DFT results

Sb2SSe2 (Pnnm) by r²SCAN => formation energy -0.2 eV per atom
GaPt2Mg (I4/mmm) by GGA-PBEsol => lowest optical phonon at the zone centre (negative if imaginary) 65.80 cm⁻¹, resistivity from phonons at 300 K (in the basal plane) 8.006 μΩ cm, resistivity from phonons at 300 K (along c) 3.191 μΩ cm, electron-phonon coupling constant λ 0.222, electrons' mean free path at 300 K 26.86 nm
NaLiBe2Bi2 (P-3m1) by r²SCAN (remark: doubtful: the cell is unstable against strain in DFT) => elastic constant C44 6.23 GPa, Poisson's ratio (Hill average) 0.296
GaAl3In2P4Sb2 (Cm) by r²SCAN => mean distance from Ga to its 4 nearest neighbours 2.504 Å, mean distance from Al to its 4 nearest neighbours 2.489 Å
t-HfO2 by r²SCAN => shear modulus (Hill average) 69.51 GPa, Young's modulus (Hill average) 187.7 GPa, elastic constant C11 407.7 GPa, elastic constant C12 252.3 GPa, elastic constant C13 70.15 GPa; vs observed: HfO2 (P21/c): shear modulus = 109.2 GPa (powder, sonic resonance at room temperature); HfO2 (monoclinic, P21/c): Young's modulus = 240 GPa (298 K)
MoOBr4 (P1) by LDA => theoretical band gap 0.6 eV
ReB2-type RuB2 by HSE => theoretical band gap 0.0 eV; vs observed: RuB2 (Pmmn): band gap = 0 eV (a metal, no gap)
ordered Ta0.5Nb0.5P (Pmm2), (010) biaxial strain, ε = +0.75% by HSE => theoretical band gap 0.0 eV